Calculated properties

BaPdBiO6 (P312) by GGA-PBEsol -> lowest optical-branch frequency at the BZ center (negative for an imaginary mode) 89.39 cm-1
BeCd2ZnS4 (R3m), +2.4% uniaxial strain along [11-20] by GGA-PBEsol -> lowest optical-branch frequency at the BZ center (negative for an imaginary mode) 33.41 cm-1, average high-frequency dielectric constant 6.080, mean long-wavelength refractive index 2.466
InGa2Te2Se (Cm), -1.5% (001) biaxial strain by r2SCAN+rVV10 -> energy relative to the unstrained structure 2.353 meV atom⁻¹, average of the two in-plane principal stresses (tension taken as positive) -0.807 GPa
Ni3Ge (P63/mmc), +2.4% uniaxial strain along [1-100] by r2SCAN+rVV10 -> V/N 11.0 Å³/atom
CaAg2Se2 (P-3m1), on the lattice of CaAg2Te2 by r2SCAN50 -> calculated min. direct gap 3.646 eV
Rb2GeSeTe (P21/m) by r²SCAN -> bulk modulus 11 GPa
SrRu2O6 (P-31m), -4.5% (0001) biaxial strain by GGA-PBEsol (remark: without LO-TO splitting) -> maximum zone-center phonon frequency (no LO-TO splitting) 633 cm-1 [lab value: unstrained SrRu2O6 (layered hexagonal, Ru honeycomb, P-31m): highest zone-centre phonon = 632.5 cm⁻¹ (powder, 300 K, polarized Raman)]
ZrMo2C (P63/mmc) by GGA-PBEsol -> density of states within about 0.2 eV of the Fermi energy 0.852 states/eV per atom
SiBiSe3 (R-3) by rVV10 -> elastic modulus C13 15.15 GPa, elastic modulus C33 32.26 GPa, elastic modulus C44 10.14 GPa, Hill-averaged Poisson ratio 0.290
InGa3Te3S (P3m1), under 0.5 GPa pressure by HSE06+D3 -> lowest optical-branch frequency at the BZ center (negative for an imaginary mode) 17.55 cm-1
Y3Pd2Zn (P4/mmm) by PET-OMat-S (machine-learned potential) -> elastic modulus C44 32.16 GPa, Hill-averaged Poisson ratio 0.328, longitudinal acoustic velocity (polycrystalline average) 4.100 km s⁻¹, polycrystalline transverse sound velocity 2.073 km s⁻¹, elastic Debye temperature θD 246.5 K
Mg2AgAlTe4 (I-42m) by r²SCAN -> conduction-band effective mass 0.17 m0
SnSiC (P-3m1), ε_[1-100] = +1.5%, uniaxial by GGA-PBEsol -> calculated band gap 0.00 eV
CrB-type YCo by SevenNet-l3i5 (machine-learned potential) (remark: without LO-TO splitting) -> maximum zone-center phonon frequency (no LO-TO splitting) 178 cm-1
ZrNbTiN3 (P-3m1) by GGA-PBEsol -> E_f -1.64 eV per atom
ZrIrSi (Pnma) by GGA-PBEsol -> V/N 15.8 Å³/atom
ZnVAlO4 (Imma) by GGA-PBEsol -> density of states within about 0.4 eV of the Fermi energy 0.343 states/eV per atom, spin polarization ratio near the Fermi energy 98.17 %, Hill shear modulus 83.68 GPa, polycrystalline Young's modulus (Hill) 220.0 GPa, highest spin moment of any atom 1.569 μ_B, Hill-averaged Poisson ratio 0.314
Sr2CuInO3S (P4/nmm), +0.8% (001) biaxial strain by GGA-PBEsol -> energy relative to the unstrained structure 1.119 meV atom⁻¹, average of the two in-plane principal stresses (tension taken as positive) 1.396 GPa
GaAl2BP4 (Pmm2), under 3 GPa pressure by r²SCAN -> largest P–ligand distance in the first coordination shell 2.330 Å, relative volume change -2.793 %
TaCo5 (Cmmm) by DFT-LDA -> density of states within about 0.4 eV of the Fermi energy 1.253 states/eV per atom, spin polarization ratio near the Fermi energy -26.67 %, highest spin moment of any atom 1.179 μ_B
BAl3P3Sb (Amm2) by r²SCAN -> conduction-band effective mass 0.37 m0
K2TeSOF4 (Cm) by r²SCAN (remark: without LO-TO splitting) -> maximum zone-center phonon frequency (no LO-TO splitting) 811 cm-1
FrSr2F5 (I4/mmm) by MS0 (remark: doubtful) -> directional harmonic mean hole mass ⟨1/mh*⟩⁻¹ 3.712 m0
tetragonal MgH2 by r²SCAN -> V/N 10.0 Å³/atom [lab value: volume = 10.27 Å³/atom (diffraction)]